Au4Al (P213): calculated and measured properties

Volume. In the lab it is 16.59 Å³/atom (diffraction). Calculations give 17.42 Å³/atom with GGA-PBE, 17.49 Å³/atom with MACE-MPA-0 (machine-learned potential), 17.27 Å³/atom with EAM (force field), 16.59 Å³/atom with GGA-PBEsol and 16.98 Å³/atom with r²SCAN.

Superconducting temperature. In the lab it is 0.7 K. Calculations give 1.4 K with r²SCAN, 1.7 K with r2SCAN, by Allen and Dynes formula and 1.7 K with r2SCAN, by McMillan's formula.

Lattice constant a. Experiment gives 6.92 Å (β', cP20) and 6.923 Å (diffraction). Calculations give 6.977 Å with r²SCAN.

Band gap. Experiment gives 0 eV (a metal, no gap). Calculations give 0.00 eV with N12, 0.00 eV with GGA-PBE, 0.00 eV with HSE, 0.00 eV with r²SCAN, 0.00 eV with GGA-PBEsol and 0.00 eV with r2SCAN+SOC.